- cubic Sr (space group Im3̄m, cubic): TPSS (remark: doubtful) unscreened plasma energy averaged over polarisation directions 2.498 eV
- TiTaRuCo (space group Pmmm): DFT-PBEsol unscreened plasma energy averaged over polarisation directions 4.627 eV, directionally averaged resistivity–mean free path product 10.70 10⁻¹⁶ Ω m², Poisson's ratio (Hill) 0.340, vL (polycrystal) 5.437 km/s, isotropic aggregate VS 2.678 km/s, θD^el 369.4 K
- cubic Sc₃PbC (space group Pm3̄m, cubic): DFT-PBE unscreened plasma energy averaged over polarisation directions 2.852 eV, directionally averaged resistivity–mean free path product 20.23 10⁻¹⁶ Ω m², Poisson's ratio (Hill) 0.188, vL (polycrystal) 5.669 km/s, isotropic aggregate VS 3.515 km/s, θD^el 432.3 K
- rhombohedral AlCu (space group R3̄m, rhombohedral): DFT-PBE unscreened plasma energy averaged over polarisation directions 7.398 eV, Drude ħω_p (ab-plane component) 7.440 eV, intraband plasma energy for polarisation parallel to the c axis 7.314 eV, directionally averaged resistivity–mean free path product 9.395 10⁻¹⁶ Ω m², ρλ figure of merit for basal-plane transport 9.264 10⁻¹⁶ Ω m², ρλ figure of merit for c-axis transport 9.668 10⁻¹⁶ Ω m²
- cubic ReO₃ (space group Pm3̄m, cubic): DFT-PBEsol unscreened plasma energy averaged over polarisation directions 5.718 eV, directionally averaged resistivity–mean free path product 13.17 10⁻¹⁶ Ω m² [expt.: plasma energy = 5.5 eV (by Drude analysis of optical data, on a bulk sample)]
- trigonal V₂C (space group P3̄m1, trigonal), on the lattice of Ta2C: DFT-PBE (remark: doubtful) unscreened plasma energy averaged over polarisation directions 2.169 eV, Drude ħω_p (ab-plane component) 2.265 eV, intraband plasma energy for polarisation parallel to the c axis 1.964 eV, ρλ figure of merit for c-axis transport 22.30 10⁻¹⁶ Ω m²
- PtCu (space group C2): DFT-PBEsol unscreened plasma energy averaged over polarisation directions 4.749 eV, directionally averaged resistivity–mean free path product 9.730 10⁻¹⁶ Ω m², energy relative to the R3̄m ordering 61.97 meV per atom
- tetragonal Ti₂TaRu₃ (space group P4/mmm, tetragonal): DFT-PBEsol unscreened plasma energy averaged over polarisation directions 4.183 eV, Drude ħω_p (ab-plane component) 4.407 eV, intraband plasma energy for polarisation parallel to the c axis 3.695 eV, directionally averaged resistivity–mean free path product 13.73 10⁻¹⁶ Ω m², ρλ figure of merit for basal-plane transport 12.86 10⁻¹⁶ Ω m², ρλ figure of merit for c-axis transport 15.89 10⁻¹⁶ Ω m²
- B2 CaHg: DFT-PBEsol unscreened plasma energy averaged over polarisation directions 6.410 eV, directionally averaged resistivity–mean free path product 10.54 10⁻¹⁶ Ω m²
- LaPb3 (space group Pm-3m), on the lattice of LaSn3: DFT-PBE unscreened plasma energy averaged over polarisation directions 6.725 eV, directionally averaged resistivity–mean free path product 10.28 10⁻¹⁶ Ω m²
- alpha-MnS (space group Fm-3m): DFT-PBE (remark: not the ground state; doubtful) unscreened plasma energy averaged over polarisation directions 5.172 eV
- cubic CaBi₃ (space group Pm3̄m, cubic): DFT-PBEsol unscreened plasma energy averaged over polarisation directions 6.783 eV, directionally averaged resistivity–mean free path product 12.19 10⁻¹⁶ Ω m²
- B2 RuSi: DFT-PBE unscreened plasma energy averaged over polarisation directions 5.735 eV, directionally averaged resistivity–mean free path product 16.87 10⁻¹⁶ Ω m²
- rhombohedral In (space group R3̄m, rhombohedral): DFT (LDA) unscreened plasma energy averaged over polarisation directions 10.87 eV, Drude ħω_p (ab-plane component) 10.66 eV, intraband plasma energy for polarisation parallel to the c axis 11.29 eV, directionally averaged resistivity–mean free path product 6.946 10⁻¹⁶ Ω m², ρλ figure of merit for basal-plane transport 7.263 10⁻¹⁶ Ω m² [expt.: In (I4/mmm): plasma energy = 10.9 eV (unrestricted Drude plus two-Lorentz fit)]
- rhombohedral AgSn₂ (space group R3̄m, rhombohedral): DFT-PBE unscreened plasma energy averaged over polarisation directions 8.894 eV, Drude ħω_p (ab-plane component) 9.099 eV, intraband plasma energy for polarisation parallel to the c axis 8.471 eV, directionally averaged resistivity–mean free path product 7.724 10⁻¹⁶ Ω m², ρλ figure of merit for basal-plane transport 7.371 10⁻¹⁶ Ω m², ρλ figure of merit for c-axis transport 8.543 10⁻¹⁶ Ω m²